DFT results

According to HSE06, Sr2HfS4 [Pbam] has a lattice constant a of 7.334 Å, a lattice constant b of 11.94 Å, a lattice constant c of 3.990 Å, a density of 4.581 g/cm³, a mean distance to the nearest neighbour of 2.658 Å and a shortest distance between two atoms of 2.507 Å. According to r²SCAN, Zr3TaC2N2 [R-3m] has a lattice constant a of 3.240 Å and a lattice constant c of 31.78 Å. According to r²SCAN, In4P2AsSb [I-4] has a lattice constant a of 6.120 Å and a lattice constant c of 12.20 Å. At the r²SCAN level, silicon at the indium position (4-fold site) in tetragonal indium(II) telluride (with 6.25% silicon) shows a lattice constant a of 8.610 Å, a lattice constant c of 7.133 Å, a mean distance from the doped site to its 4 nearest neighbours of 2.578 Å and a change in volume per atom of -0.877 %. At the r²SCAN level, P substituting for S (site 1 of 2) in Sc4SiS3 [I4/mmm] (1 in 12) shows a lattice constant a of 5.285 Å, a lattice constant c of 10.59 Å, a mean distance from the doped site to its 6 nearest neighbours of 2.623 Å and a change in volume per atom of 0.385 %. According to GGA-PBEsol, a (111) film of DyAl3 (about 7 Å thick) has a lattice constant a of 5.942 Å, a mean distance to the nearest neighbour of 2.866 Å and a height between the outermost atoms of 5.048 Å. According to HSE06, BaBi2Al2O7 [R32] has a lattice constant a of 5.524 Å and a lattice constant c of 24.28 Å. At the r²SCAN level, Ta substituting for Rh in Ti2Rh [I4/mmm] (1 in 9) shows a lattice constant a of 3.096 Å, a lattice constant c of 9.649 Å, a mean distance from the doped site to its 8 nearest neighbours of 2.718 Å and a change in volume per atom of 1.377 %. According to r²SCAN, MgZrPd [P31m] has a lattice constant a of 7.388 Å and a lattice constant c of 3.613 Å. According to r2SCAN+rVV10, Al substituting for Sn in Pb5SnS5Te [P3m1] (1 in 4) (remark: doubtful: the cells may differ in a second way, such as a distortion that only some of them made, so their differences needn't come from the stated change) has a lattice constant a of 4.052 Å and a lattice constant c of 23.58 Å. According to r2SCAN+rVV10, scandium at the molybdenum position (site 1 of 3) in Mo3SnS7Te [P3m1] (substitution level 1/9) has a lattice constant a of 3.364 Å, a lattice constant c of 24.82 Å, a mean distance from the doped site to its 6 nearest neighbours of 2.583 Å and a change in volume per atom of 1.440 %. According to r²SCAN, mercury at the indium position in La4RhIn [C2/c] (substitution level 1/4) has a lattice constant a of 9.017 Å, a lattice constant b of 14.56 Å, a lattice constant c of 6.275 Å, a mean distance from the doped site to its 10 nearest neighbours of 3.481 Å and a change in volume per atom of -0.585 %. At the r²SCAN level, chlorine at the bromine position (site 1 of 6) in RbGaBr6 [P1] (with 8.33% chlorine) shows a lattice constant a of 6.318 Å, a lattice constant b of 6.845 Å, a lattice constant c of 7.421 Å, a mean distance from the doped site to its nearest neighbour of 2.184 Å and a change in volume per atom of -1.324 %. According to r²SCAN, ordered SrGa1.5Al0.5 [P-6m2] has a lattice constant a of 4.349 Å and a lattice constant c of 9.597 Å. At the r²SCAN level, TiCu3S4 [P-43m] shows a lattice constant a of 5.447 Å. According to r2SCAN+D3(BJ), BiIO4 [Pca21] has a lattice constant a of 5.632 Å, a lattice constant b of 11.05 Å and a lattice constant c of 5.712 Å. In experiments on it, a = 5.658, b = 11.039, c = 5.748 Å (296 K, diffraction, on the paper's own axes).